Calculated properties

Compound  Symmetry  System  Method  Result  measured
monoclinic Co₃GaAl₂In  C2/m, monoclinic  (001) plane strained biaxially by -3%  DFT (PBEsol)  cell parameter a 5.615 angstrom; unit-cell edge length b 8.005 angstrom; c-axis lattice parameter 4.910 angstrom; crystal density 7.446 g/cm^3; average nearest-neighbor distance 2.445 angstrom; minimum first-shell distance around Ga 2.445 angstrom  -
tetragonal Pt₄CuZn₃  I4/mmm, tetragonal  -  DFT (r2SCAN)  cell parameter a 4.016 angstrom; c-axis lattice parameter 13.90 angstrom; crystal density 15.40 g/cm^3; average nearest-neighbor distance 2.652 angstrom; minimum first-shell distance around Pt 2.651 angstrom; d_max from Pt to its first coordination shell 2.840 angstrom  -
tetragonal MnNi₅Cu₂  I4/mmm, tetragonal  pressurized to 12 GPa  DFT (PBEsol)  cell parameter a 3.462 angstrom; c-axis lattice parameter 13.62 angstrom; crystal density 9.673 g/cm^3; average nearest-neighbor distance 2.418 angstrom; minimum first-shell distance around Ni 2.410 angstrom; d_max from Ni to its first coordination shell 2.451 angstrom  -
rhombohedral In₂S₃  R3̄m, rhombohedral  -  r2SCAN+D3(BJ)  cell parameter a 3.800 angstrom; c-axis lattice parameter 26.86 angstrom; crystal density 4.831 g/cm^3; average nearest-neighbor distance 2.572 angstrom  In2S3 (β, I41/amd): density 4.63 g/cm³ (300 K)
monoclinic S  C2/c, monoclinic  (100) plane strained biaxially by -1.5%  HSE06+D3  cell parameter a 12.99 angstrom; unit-cell edge length b 10.37 angstrom; c-axis lattice parameter 8.581 angstrom; crystal density 1.928 g/cm^3; average nearest-neighbor distance 2.026 angstrom; minimum first-shell distance around S 2.020 angstrom  unstrained S (octahedral (orthorhombic), Fddd): density 2.07 g/cm³ (273 K)
tetragonal ScAuIn₅  P4/mmm, tetragonal  -  DFT (r2SCAN)  cell parameter a 4.752 angstrom; c-axis lattice parameter 7.259 angstrom; crystal density 8.267 g/cm^3; average nearest-neighbor distance 2.934 angstrom; minimum first-shell distance around Au 2.851 angstrom; d_max from Au to its first coordination shell 2.851 angstrom  -
K3TeO3F3  R3  -3% biaxial strain in the (0001) plane  hybrid DFT (HSE06)  cell parameter a 6.103 angstrom; c-axis lattice parameter 15.95 angstrom; crystal density 3.389 g/cm^3; average nearest-neighbor distance 2.129 angstrom; minimum first-shell distance around F 2.011 angstrom; d_max from F to its first coordination shell 2.011 angstrom  -
monoclinic Ca₄H₆BrCl  C2/m, monoclinic  -  hybrid DFT (HSE06)  cell parameter a 15.07 angstrom; unit-cell edge length b 3.879 angstrom; c-axis lattice parameter 6.731 angstrom; crystal density 2.657 g/cm^3; average nearest-neighbor distance 2.415 angstrom; interaxial angle β in the conventional cell 116.5 degrees  -
orthorhombic Zr₁₀Cu₄InGa  Cmmm, orthorhombic  pressurized to 5 GPa  DFT (r2SCAN)  cell parameter a 6.039 angstrom; unit-cell edge length b 16.23 angstrom; c-axis lattice parameter 6.037 angstrom; crystal density 7.585 g/cm^3; average nearest-neighbor distance 2.847 angstrom; minimum first-shell distance around Ga 3.018 angstrom  -
orthorhombic ScInGa₂O₆  Imm2, orthorhombic  -  DFT (r2SCAN)  cell parameter a 3.299 angstrom; unit-cell edge length b 23.82 angstrom; c-axis lattice parameter 5.736 angstrom; crystal density 5.823 g/cm^3; average nearest-neighbor distance 1.976 angstrom  -
In3Ga3N3PAs2  P1  at 3 GPa  DFT (r2SCAN)  cell parameter a 6.200 angstrom; unit-cell edge length b 6.347 angstrom; c-axis lattice parameter 6.351 angstrom; crystal density 5.954 g/cm^3; average nearest-neighbor distance 2.151 angstrom; minimum first-shell distance around N 1.939 angstrom  -
orthorhombic Ag₅Pd₃Al  Imm2, orthorhombic  (010) plane strained biaxially by -2.4%  DFT (r2SCAN)  cell parameter a 3.786 angstrom; unit-cell edge length b 9.065 angstrom; c-axis lattice parameter 8.340 angstrom; crystal density 10.27 g/cm^3; average nearest-neighbor distance 2.694 angstrom; minimum first-shell distance around Al 2.641 angstrom  -
monoclinic Ge₄Si₅C₃  Cm, monoclinic  -  DFT (r2SCAN)  cell parameter a 21.80 angstrom; unit-cell edge length b 3.846 angstrom; c-axis lattice parameter 5.576 angstrom; crystal density 3.356 g/cm^3; average nearest-neighbor distance 1.949 angstrom; interaxial angle β in the conventional cell 98.58 degrees  -
rhombohedral VGaO₂  R3̄m, rhombohedral  -  DFT (r2SCAN)  cell parameter a 2.791 angstrom; c-axis lattice parameter 19.54 angstrom; crystal density 5.768 g/cm^3; average nearest-neighbor distance 2.009 angstrom  -
triclinic C₁₈H₁₆N₂O₄  P1̄, triclinic  (100) plane strained biaxially by -2%  HSE06+D3  cell parameter a 5.851 angstrom; unit-cell edge length b 7.816 angstrom; c-axis lattice parameter 8.590 angstrom; crystal density 1.438 g/cm^3; average nearest-neighbor distance 1.121 angstrom; minimum first-shell distance around C 1.081 angstrom  C18H16N2O4 (P-1): a = 5.741, b = 8.219, c = 8.838 Å (single crystal, 293 K, single-crystal X-ray diffraction, on the paper's own axes)
tetragonal Ti₂Co₃Al  P4/mmm, tetragonal  -  DFT (r2SCAN)  cell parameter a 2.943 angstrom; c-axis lattice parameter 8.795 angstrom; crystal density 6.529 g/cm^3; average nearest-neighbor distance 2.534 angstrom  -